Calculated properties

Task: estimate the r²SCAN result for NaMn$_4$O$_8$ (C2/m, no. 12) (remark: the magnetic order is undecided).
Answer: largest local moment 3.15 μ_B, saturation magnetic polarisation J$_s$ 0.07 T, unsigned degree of spin polarisation at E$_F$ 45 % and lowest energy among non-FM spin configurations, referenced to FM -42 meV per magnetic atom

Task: estimate the r²SCAN result for Hf$_2$VAl$_3$ (P6$_3$/mmc, no. 194).
Answer: largest local moment 2.05 μ_B, saturation magnetic polarisation J$_s$ 0.23 T, unsigned degree of spin polarisation at E$_F$ 56 % and lowest energy among non-FM spin configurations, referenced to FM 158 meV per magnetic atom

Q: What does r²SCAN give for MnCu$_2$Zn (F$\bar{4}$3m, no. 216)?
A: The largest local moment is 3.78 μ_B, the saturation magnetic polarisation J$_s$ is 0.88 T, the unsigned degree of spin polarisation at E$_F$ is 29 % and the lowest energy among non-FM spin configurations, referenced to FM is 90 meV per magnetic atom.

As measured, Co3TeO6 (R3) has an ordered moment of 2.87 μB (for Co, 1.5 K, neutron powder diffraction).
Q: What does r2SCAN+rVV10 give for Co3TeO6 (R3) (remark: the magnetic order is undecided)?
A: The largest local moment is 2.54 μ_B, the saturation magnetic polarisation J$_s$ is 0.33 T and the lowest energy among non-FM spin configurations, referenced to FM is -18 meV per magnetic atom.

Task: estimate the r²SCAN result for YbSb2O4Br (P4/mmm) (remark: the magnetic order is undecided).
Answer: largest local moment 0.90 μ_B, saturation magnetic polarisation J$_s$ 0.00 T, unsigned degree of spin polarisation at E$_F$ 0.0 % and lowest energy among non-FM spin configurations, referenced to FM -2 meV per magnetic atom

Q: What does r2SCAN+U give for BaCrF4 (C2/m) (remark: the magnetic order is undecided)?
A: The largest local moment is 3.03 μ_B, the saturation magnetic polarisation J$_s$ is 0.44 T and the lowest energy among non-FM spin configurations, referenced to FM is 0.0 meV per magnetic atom.

Q: What does r2SCAN+rVV10 give for VOF (Cm, no. 8)?
A: The largest local moment is 1.55 μ_B, the saturation magnetic polarisation J$_s$ is 0.72 T, the unsigned degree of spin polarisation at E$_F$ is 100 % and the lowest energy among non-FM spin configurations, referenced to FM is 97 meV per magnetic atom.

Q: What does r2SCAN+rVV10 give for FeCH3PO3·H2O (Pc)?
A: The largest local moment is 3.38 μ_B, the saturation magnetic polarisation J$_s$ is 0.00 T and the lowest energy among non-FM spin configurations, referenced to FM is -15 meV per magnetic atom.

Task: estimate the r²SCAN result for NaBaFe$_2$O$_6$ (C2/m, no. 12).
Answer: largest local moment 2.05 μ_B, saturation magnetic polarisation J$_s$ 0.00 T and lowest energy among non-FM spin configurations, referenced to FM -38 meV per magnetic atom

As measured, NaNiF3 (Pnma) has an ordered moment of 2 μB (orthorhombic, for Ni, 4.2 K). As measured, NaNiF3 (phase not stated) has a saturation moment per atom of 0.0118 μB (in a saturating field, 77 K, weak ferromagnetic moment of canted antiferromagnet).
Q: What does GGA-PBE give for orthorhombic perovskite NaNiF$_3$?
A: The largest local moment is 1.58 μ_B, the saturation magnetic polarisation J$_s$ is 0.00 T and the lowest energy among non-FM spin configurations, referenced to FM is -105 meV per magnetic atom.

Task: estimate the r2SCAN+U result for K$_2$Cr$_5$O$_{10}$ (C2/m, no. 12).
Answer: largest local moment 2.27 μ_B, saturation magnetic polarisation J$_s$ 0.73 T, unsigned degree of spin polarisation at E$_F$ 100 % and lowest energy among non-FM spin configurations, referenced to FM 11.4 meV per magnetic atom

Experiment gives Mn0.5V0.5Te (alloy, NiAs type, P63/mmc) an ordered moment of 4.8 μB (for Mn, saturation moment per Mn ion, neutron diffraction).
Q: What does r²SCAN give for MnVTe2 (P-3m1)?
A: The largest local moment is 4.40 μ_B, the saturation magnetic polarisation J$_s$ is 0.00 T and the lowest energy among non-FM spin configurations, referenced to FM is -99 meV per magnetic atom.